Computed values

We ran PBE+D3(BJ) on monoclinic Na2H3CO4F (No. 11) (+2% equibiaxial strain in (010)) and found that its calculated band gap is 5.18 eV.
When orthorhombic ordered Si0.125Ge0.875 (No. 25) (+0.75% [100]/[010] shear strain) is calculated with LDA, the energy relative to the unstrained cell is 0.164 meV/atom and the shear stress is 0.325 GPa.
We ran GGA-PBEsol on monoclinic ordered Rb0.5K0.5H2N (No. 6) (uniaxial strain ε = +1.5% along [100]) (remark: doubtful) and found that its hole mass (harmonic mean over directions) is 1.502 m_e.
When B1 ZrN (uniaxial strain ε = -1.6% along [001]) is calculated with rSCAN, the density of states within about 0.2 eV of the Fermi level is 0.314 states/eV per atom, the mean Fermi velocity is 10.60 10⁵ m/s, the energy relative to the unstrained cell is 5.435 meV/atom and the uniaxial stress, positive in tension is -8.943 GPa.
When tetragonal intermetallic Re2AgGa (No. 123) is calculated with GGA-PBE, the density of states within about 0.2 eV of the Fermi level is 0.880 states/eV per atom and the mean Fermi velocity is 4.386 10⁵ m/s.
When brownmillerite Fe2Sr2O5 (No. 46) (NSP calculation) is calculated with GGA-PBE, the density of states within about 0.4 eV of the Fermi level is 1.048 states/eV per atom and the energy relative to the ferromagnetic start is 1050 meV per Fe atom.
We ran r²SCAN on rhombohedral strontium europium silicide (Sr3EuSi8) (No. 155) and found that its formation energy is -0.44 eV per atom.
When scheelite WCaO4 is calculated with PET-OMAD-S+D3(BJ) (machine-learned potential) (remark: without LO-TO splitting), the highest zone-center phonon frequency is 904 cm⁻¹. In the lab, it shows a highest zone-centre phonon of 912 cm⁻¹ (scheelite, quoted from earlier observation).
We ran HSE06@PBE on rock salt BaSe and found that its calculated band gap is 2.81 eV. Experiment gives it a band gap of 3.58 eV.
When CdZn3O4 (Amm2) (-0.5% biaxial strain in the (001) plane) is calculated with PET-OMAD-S (machine-learned potential), the energy relative to the unstrained cell is 0.157 meV/atom and the mean in-plane stress, positive in tension is -0.403 GPa.
We ran GGA-PBE on trigonal VWSe2Te2 (No. 156) (in the unit cell of WMoSe2Te2) and found that its net magnetic moment is 0.15 μB per atom.
When tetragonal yttrium gold copper antimonide (Y2AuCuSb4) (No. 115) (+2% equibiaxial strain in (001)) is calculated with GGA-PBEsol, the volume is 23.0 Å³ per atom.
We ran PBE+U on tetragonal cesium silver iron fluoride (CsAg2Fe2F7) (No. 139) and found that its largest spin moment on one atom is 3.770 μB.
We ran GGA-PBEsol on HfW2CN2 (P3m1) (at 6 GPa) and found that its volume is 10.4 Å³ per atom.
When trigonal potassium gold bromide (KAuBr2) (No. 164) is calculated with LAK, the hole mass (harmonic mean over directions) is 1.149 m_e.
We ran GGA-PBE on trigonal intermetallic MgFeNi3Al5 (No. 156) and found that its largest spin moment on one atom is 1.280 μB.
When monoclinic NiPS3 (No. 12) is calculated with LDA, the largest spin moment on one atom is 0.917 μB. In the lab, it shows an ordered moment of 1.05 μB (monoclinic layered honeycomb, for Ni, quoted from earlier experiment).
When tetragonal strontium zirconium tin oxide (Sr2ZrSnO6) (No. 123) (in the unit cell of Sr2RuSnO6) is calculated with GGA-PBEsol, the mean distance to the nearest neighbour is 2.145 Å and the mean distance from the Zr site to its 6 nearest neighbours is 2.000 Å.
When ZrNi2 (Fd-3m) (at 1.5 GPa) is calculated with GGA-PBEsol, the density of states within about 0.2 eV of the Fermi level is 1.019 states/eV per atom.
When trigonal Ga3PAs2 (No. 156) is calculated with mBJ, the hole mass (harmonic mean over directions) is 0.219 m_e.
When In3Hg5O4 (Cm) is calculated with r²SCAN, the density of states within about 0.4 eV of the Fermi level is 0.226 states/eV per atom.
When cubic intermetallic FeNi2Hg3 (No. 227) is calculated with GGA-PBE, the lattice constant a is 11.66 Å.
We ran GGA-PBE on K6O2BrI (P4/mmm) and found that its volume is 30.3 Å³ per atom.
When cubic lithium hydride (LiH) (No. 225) is calculated with PBEsol+D3(BJ), the volume is 7.3 Å³ per atom. Experimentally, LiH (Fm-3m) has a volume of 8.45 Å³/atom (diffraction).